Simulation summary

crystal & space group & system & method & remark & result & experiment \\
\hline
B2 RhFe & Pm$\bar{3}$m & on the lattice of RhGa & r²SCAN & - & elastic stiffness coefficient c$_{44}$ 97.39 GPa; maximum site-projected spin moment 3.388 Bohr magnetons; ν$_{H}$ 0.323; aggregate compressional wave velocity V$_{P}$ 5.628 km/s; v$_{t}$ (polycrystal) 2.877 km/s; Θ$_{D}$ (elastic) 402.3 K & unstrained RhFe (CsCl structure, Pm-3m): ordered moment = 3 μB (for Fe, neutron scattering) \\
beta-CuCNS & P6$_{3}$mc & - & mBEEF & - & harmonic mean of the directional hole effective masses 0.899 m_0 & - \\
tetragonal Ce$_{2}$Se$_{2}$BrCl & P$\bar{4}$m2 & - & PET-OMat-S (machine-learned potential) & - & V/N 26.1 Å³ per atom & - \\
tetragonal LaCuTa$_{2}$O$_{7}$Cl & P4/mmm & - & HSE12s & - & maximum site-projected spin moment 0.839 Bohr magnetons & LaCuTa2O7Cl (phase not stated): ordered moment = 0.69 μB (for Cu, neutron diffraction) \\
monoclinic AuAg$_{2}$Sn$_{4}$ & C2/m & - & PBEsol & - & unit-cell parameter a 13.12 Å; b-axis lattice constant 4.392 Å; lattice parameter c 5.814 Å; calculated density 9.253 g cm⁻³; mean nearest-neighbor separation 2.816 Å; β (conventional cell) 108.0 ° & - \\
LaYO3 & Imma & - & HSE06 & - & V/N 15.4 Å³ per atom & - \\
monoclinic Ag$_{2}$Al$_{2}$SeS$_{3}$ & C2 & - & PBEsol & - & V/N 21.5 Å³ per atom & - \\
tetragonal U$_{2}$Ta & I4/mmm & - & r²SCAN+SOC & doubtful: it includes the strain energy of another functional's geometry & heat of formation 0.18 eV per atom & - \\
rhombohedral In$_{2}$Al$_{3}$AsSb$_{4}$ & R3m & - & PET-OMat-S (machine-learned potential) & without LO-TO splitting & maximum zone-center phonon frequency (no LO-TO splitting) 342 cm^-1 & - \\
VOF3 & Aem2 & - & HSE06+D3(BJ) & - & calculated energy gap 4.65 eV & - \\
triclinic CuMnO$_{2}$ & P$\bar{1}$ & - & TPSSh & - & maximum site-projected spin moment 3.686 Bohr magnetons & ordered moment = 3.05 μB (triclinic, magnetically ordered, powder, for Mn, earlier neutron diffraction) \\
tetragonal Mn$_{2}$NiGa$_{3}$ & P4/mmm & - & MACE-MPA-0 (machine-learned potential) & - & G$_{VRH}$ 50.29 GPa; Young's modulus E in the Hill approximation 133.4 GPa; elastic stiffness coefficient c$_{11}$ 187.8 GPa; elastic stiffness coefficient c$_{12}$ 75.19 GPa; elastic stiffness coefficient c$_{13}$ 117.0 GPa; elastic stiffness coefficient c$_{33}$ 157.0 GPa & - \\
rhombohedral Na$_{4}$BaAs$_{2}$ & R$\bar{3}$m & +1% biaxial strain in the (10-10) plane & r²SCAN & - & average electron effective mass 0.13 m_0 & - \\
rhombohedral HgBe$_{4}$SSe$_{4}$ & R3m & - & HSE06 & - & heat of formation -0.75 eV per atom & - \\
tetragonal Ti$_{3}$MoRu$_{3}$Co & P4mm & - & HSE06 & - & calculated energy gap 0.00 eV & - \\
trigonal Cd$_{3}$Zn$_{3}$Se$_{5}$Te & P3m1 & - & HSE06 & - & calculated energy gap 1.38 eV & - \\